Formula, Symmetry, Method, Volume per atom [A^3/atom], observed
A15 V₃Au, Pm3̄n, PBEsol, 13.9, V3Au (Pm-3m): volume 15.57 Å³/atom (diffraction)